Simulation summary

| formula | symmetry | case | functional | volume [Å³/atom] | measured |
|---|---|---|---|---|---|
| CaPt2AuO6 | No. 65 | - | r2SCAN | 12.3 | - |
| Li5SnGe | No. 160 | - | PBEsol | 16.1 | - |
| RbZnCl3 | No. 63 | - | r2SCAN | 29.7 | - |
| KBaPbTaO6 | No. 216 | - | HSE06 | 14.1 | - |
| MgNb2O4 | Pnnm | - | HSE06 | 11.0 | - |
| MgNiZn2Ge | No. 129 | - | PBEsol | 15.2 | - |
| FeNi2 | No. 71 | - | r2SCAN | 10.9 | - |
| CsCl-type ZrCu | - | - | r2SCAN | 17.4 | - |
| TlCu3In6SiTe13 | No. 1 | - | r2SCAN | 33.8 | - |
| Pa3Ir3Sb4 | No. 220 | - | r2SCAN | 22.4 | - |
| Ni2Cu3Be4Ga | No. 123 | - | r2SCAN | 9.9 | - |
| barium metasilicate (BaSiO3) | No. 2 | - | r2SCAN | 16.2 | - |
| barium thiosilicate (Ba2SiS4) | No. 62 | - | r2SCAN+rVV10 | 25.9 | - |
| CuPd3O6 | No. 65 | - | r2SCAN+U | 10.9 | - |
| Sc2SeS2 | No. 71 | - | r2SCAN+rVV10 | 22.5 | - |
| BiMgSiF9 | No. 161 | - | rev-vdW-DF2 | 13.2 | - |
| Ta7MnFe8Sb8 | No. 216 | - | r2SCAN | 17.2 | - |
| La3Sb2Te | Immm | - | r2SCAN+rVV10 | 34.5 | - |
| Ba2YMgSb3 | No. 194 | - | r2SCAN | 36.1 | - |
| chalcopyrite silver gallium telluride | - | - | r2SCAN | 30.7 | volume = 29.51 Å³/atom (diffraction) |
| Ti(NO3)4 | P21/c | - | r2SCAN+rVV10 | 12.2 | volume = 13.18 Å³/atom (diffraction) |
| MoTc6C | No. 4 | - | r2SCAN | 13.4 | - |
| ScWB4 | Pbam | - | HSE06 | 9.8 | - |
| Lu3C2 | No. 164 | - | r2SCAN+D4 | 18.3 | - |
| BaAg3Au2 | No. 191 | - | r2SCAN | 22.5 | - |
| V2Mo | No. 164 | spin polarization neglected | r2SCAN | 14.0 | - |
| Cs6TlGaSb4 | No. 23 | - | r2SCAN | 47.5 | - |
| Zr2Rh | No. 139 | - | PBEsol | 18.7 | - |
| InSbS | No. 62 | - | r2SCAN+rVV10 | 28.3 | - |
| Ag2Pd3O9 | Cmmm | - | r2SCAN | 12.2 | - |
| MgTiMoO6 | R3 | - | r2SCANh | 11.4 | - |
| ScSI | No. 59 | - | r2SCAN | 31.1 | - |